DFT results

Q: What does PET-OMat-S (machine-learned potential) give for Sn4SeS3 (space group Pm-3m)?
A: The energy of formation is -0.42 eV/atom.

Task: estimate the rev-vdW-DF2 result for B2NAs (space group Pmm2).
Answer: energy of formation 0.06 eV/atom

Q: What does PBE+D2 give for Mo2SSe3 (space group P-3m1) (P-3m1 order with 5% unlike pairs) (remark: doubtful: it includes the strain energy of another functional's geometry)?
A: The energy of formation is -0.71 eV/atom.

Q: What does AM05 give for beta-silicon nitride (space group P6$_{3}$/m) (started as P63/m)?
A: The energy of formation is -1.25 eV/atom.
Experiment gives Si3N4 (P63/m) a formation enthalpy of -828 kJ/mol (powder, 298.15 K, fluorine combustion calorimetry).

Task: estimate the PBE+D3(BJ) result for WMoS$_{2}$Te$_{2}$ (space group Pm).
Answer: energy of formation -0.46 eV/atom

Task: estimate the MACE-MPA-0 (machine-learned potential) result for HfN (hafnium nitride) (space group P6$_{3}$/mmc).
Answer: energy of formation -1.78 eV/atom
Experimentally, HfN (Fm-3m) has a formation enthalpy of -369.3 kJ/mol (298 K).

Q: What does PBEsol give for BeZn$_{2}$S$_{2}$Se (space group Imm2)?
A: The energy of formation is -0.83 eV/atom.

Q: What does PBEsol give for MnFePtNi (space group Pmmm)?
A: The energy of formation is -0.16 eV/atom.